With DFT-PBEsol, we obtain for tetrataenite (NiFe) a near-Fermi-level density of states (DOS, window half-width ≈ 0.4 eV) of 0.832 states/eV per atom, a spin polarisation of the electronic states near the Fermi level of -20.96 %, a Hill-averaged shear modulus G<sub>H</sub> of 103.6 GPa, a VRH-averaged elastic modulus E of 266.2 GPa, a C<sub>11</sub> of 390.6 GPa and a C<sub>12</sub> of 43.65 GPa.
Calculations on K2Na2PoTe (P4mm) (1 + 1 superlattice) with sX-LDA yield a 50th-percentile optical transition energy of 4.532 eV.
With SOGGA, we obtain for tetragonal Ta-V-Ir compound TaVIr<sub>2</sub> (P4/mmm) (m/n superlattice, m = 4, n = 4) a near-Fermi-level density of states (DOS, window half-width ≈ 0.4 eV) of 0.925 states/eV per atom.
With DFT-r2SCAN, we obtain for tetragonal Zr<sub>2</sub>Si (zirconium silicide) (P4/nmm) an E<sub>f</sub> of -0.7 eV per atom. Measurements on Zr2Si (I4/mcm) find a formation enthalpy of -210 kJ/mol, or -0.724 eV/atom (298 K).
With r²SCAN+D3(BJ), we obtain for hexagonal LuHBr<sub>2</sub> (P6<sub>3</sub>/mmc) an E<sub>f</sub> of -1.8 eV per atom.
With DFT-HSE06, we obtain for tetragonal SrCaNb<sub>2</sub>O<sub>6</sub> (strontium calcium niobium oxide) (P4/mmm) (m/n superlattice, m = 1, n = 1) a theoretical VBM–CBM gap of 0.0 eV.
With DFT-r2SCAN, we obtain for orthorhombic Ba-Sr-Pd-Pt compound Ba<sub>4</sub>Sr<sub>6</sub>PdPt (Pmmm) (m/n superlattice, m = 1, n = 1) a near-Fermi-level density of states (DOS, window half-width ≈ 0.4 eV) of 0.959 states/eV per atom.
With DFT-PBEsol, we obtain for rhombohedral ScInO<sub>3</sub> (scandium indium oxide) (R3c) an E<sub>f</sub> of -2.6 eV per atom.
With DFT-PBEsol, we obtain for rhombohedral CuSiAsTe (R3m) a near-Fermi-level density of states (DOS, window half-width ≈ 0.4 eV) of 0.303 states/eV per atom.
With MACE-MPA-0 (machine-learned potential), we obtain for CrFePt2 (Pmm2) (remark: not the ground state) a Debye temperature from elastic constants of 310.5 K.
With DFT-PBEsol, we obtain for 2H-GaP a compression modulus of 85 GPa. In the lab, GaP (F-43m) shows a bulk modulus of 88.7 GPa.
Calculations on orthorhombic Pt-Cd compound Pt<sub>5</sub>Cd (Cmmm) with MS-PBEl yield a near-Fermi-level density of states (DOS, window half-width ≈ 0.4 eV) of 0.879 states/eV per atom.
With DFT-PBEsol, we obtain for tetragonal La-Ce-Pt compound LaCePt<sub>8</sub> (P4/mmm) (m/n superlattice, m = 1, n = 1) a Debye temperature from elastic constants of 168.0 K.
Calculations on monoclinic Ta-Ti-Nb-Mo compound TaTiNbMo<sub>3</sub> (P2/m) (m/n superlattice, m = 1, n = 1) with DFT-PBEsol yield an atomic volume of 16 Å³ per atom.
Calculations on orthorhombic Ti<sub>3</sub>SnN (titanium tin nitride) (Cmcm) with DFT-PBEsol yield a transverse sound velocity v<sub>t</sub> of the polycrystalline aggregate of 3.386 km/s and a Debye temperature from elastic constants of 460.1 K.
Calculations on monoclinic CoPdB<sub>2</sub> (cobalt palladium boride) (P2<sub>1</sub>/c) (m/n superlattice, m = 2, n = 2) with PBEsol+DMFT yield a largest lasting magnetic moment of any d shell in the paramagnetic regime of 0.184 Bohr magnetons, a largest instantaneous d-electron local moment of 1.435 Bohr magnetons and a mass enhancement factor of 1.283.